Computed values

Hf2GaPb3 (P-4m2), at 3 GPa | DFT (PBEsol) | min. optical phonon freq. at Γ (imag. as negative): 28.46 1/cm
Cu2Si (Immm) | DFT (PBEsol) (remark: without LO-TO splitting) | highest-frequency Γ mode without LO–TO splitting: 293 1/cm
Ti2SSeTe2 (P3m1), -3.6% biaxial strain in the (0001) plane | OFR2 | electronic density of states near the Fermi level (within about 0.2 eV): 0.452 states/eV per atom
LaScPt2Zn (I-4m2) | PET-OMAD-S (machine-learned potential) | shear modulus (VRH average): 11.99 GPa | modulus of elasticity (Hill average): 34.64 GPa | elastic stiffness constant C11: 111.3 GPa | elastic stiffness constant C12: 107.3 GPa | elastic stiffness constant C13: 85.72 GPa | elastic stiffness constant C33: 160.2 GPa
NiAu2CuSn2 (Immm), at 4 GPa | DFT (PBEsol) | V/N: 16.8 Å³/atom
ZrSn2O6 (P-31m) | DFT (PBEsol) | elastic stiffness constant C33: 223.4 GPa | elastic stiffness constant C44: 127.0 GPa | Poisson's ratio (Hill): 0.288 | longitudinal wave velocity of the polycrystalline aggregate: 7.062 km/s | transverse wave speed cT in a polycrystalline solid: 3.850 km/s | Debye temperature from elastic constants: 554.8 K
LaPt4Zn2 (I4/mmm) | r2SCAN+rVV10 | V/N: 17.2 Å³/atom
Li2BiIO6 (Fm-3m) | hybrid DFT (HSE06) (remark: doubtful: two programs disagree under PBEsol) | mean NN distance: 2.109 Å
CaScZnGa (F-43m) | MACE-MPA-0 (machine-learned potential) | shear modulus (VRH average): 35.47 GPa | modulus of elasticity (Hill average): 86.94 GPa | elastic stiffness constant C11: 85.41 GPa | elastic stiffness constant C12: 36.53 GPa | elastic stiffness constant C44: 45.52 GPa | Poisson's ratio (Hill): 0.226
hexagonal FeGe | r2SCAN+SOC | electronic density of states near the Fermi level (within about 0.2 eV): 0.513 states/eV per atom | maximum site-projected spin moment: 2.398 μB | maximum magnitude of the site-projected orbital moment: 0.048 μB; vs measured: ordered moment 1.67 μB (hexagonal, for Fe, 4.2 K)
Cu2Te2S (C2/m) | hybrid DFT (HSE06) | V/N: 22.9 Å³/atom
In5AlP4Sb2 (P3m1) | DFT (PBEsol) | shear modulus (VRH average): 26.10 GPa | modulus of elasticity (Hill average): 68.04 GPa | elastic stiffness constant C11: 95.62 GPa | elastic stiffness constant C12: 40.36 GPa | elastic stiffness constant C13: 34.31 GPa | elastic stiffness constant C33: 110.2 GPa
Co8Al3C (P422) | PBEsol+DMFT | largest lasting magnetic moment of any d shell in the paramagnetic regime: 0.556 μB | highest instantaneous on-site magnetic moment of the d electrons: 1.499 μB | quasiparticle mass enhancement: 1.992
Hg4Br3Cl3I2 (Fmm2) | HSE06+D3(BJ) | V/N: 31.9 Å³/atom
SnPb4Se4Te (R3m) | hybrid DFT (HSE06) | calculated min. direct gap: 0.588 eV; vs measured: SnPb4Se4Te (alloy, Fm-3m): band gap 0.14 eV (300 K, handbook value)
Rb2AgCuTe2 (P-6m2) | PBE0 | calculated band gap Eg: 1.96 eV
HgCd2Sn2Te5 (Imm2), on the lattice of HgPb2Sn2Te5 | DFT (PBEsol) (remark: without LO-TO splitting) | highest-frequency Γ mode without LO–TO splitting: 106 1/cm
YMn2Ga2C (P4/mmm) | hybrid DFT (HSE06) | V/N: 15.4 Å³/atom
Sr2AgMg (Amm2) | hybrid DFT (HSE06) (remark: doubtful: it relaxed to a cell whose proportions differ from the given one's by over 8%) | V/N: 36.3 Å³/atom
YLuO3 (Pnma) | CHGNet 0.3.0 (machine-learned potential) | V/N: 13.7 Å³/atom
V2ZrS5Te (P3m1), on the lattice of V2MoS5Te | SOGGA | total magnetic moment per atom: 0.16 Bohr magnetons per atom
AgNi2AlO4 (I-42m), on the lattice of AgZn2AlO4 | DFT (PBEsol) | min. optical phonon freq. at Γ (imag. as negative): 64.23 1/cm
K2NaTa3O9 (P-3m1) | DFT (PBEsol) (remark: doubtful: two programs disagree under PBEsol) | min. optical phonon freq. at Γ (imag. as negative): 28.07 1/cm
Ba3Ta2O8 (R-3m) | DFT (r2SCAN) | maximum zone-centre vibrational frequency of the computational cell: 879.1 1/cm